Computed values

Compound	Space group	System	Method	Remark	Result	lab value
TiTaC2	P63mc	-	DFT-PBEsol	-	ΔH_f -0.25 eV per atom	-
MnAu4	I4/m	-	DFT (LDA)	doubtful: it relaxed to a cell whose proportions differ from the given one's by over 8%	total magnetic moment per atom 0.80 μB per atom	net moment = 0.82 μB/atom (at 4 K, by SQUID magnetometry, on a polycrystal)
gallium aluminum nitride (GaAl₂N₃)	#36	ε_biax = -1.6% in the (001) plane	DFT-PBEsol	-	mean atomic volume 10.5 Å3/atom	-
Li2NbBiO6	R-3	-	r2SCAN+rVV10	-	lowest optical phonon frequency at Γ (imaginary shown as negative) 119.3 cm⁻¹	-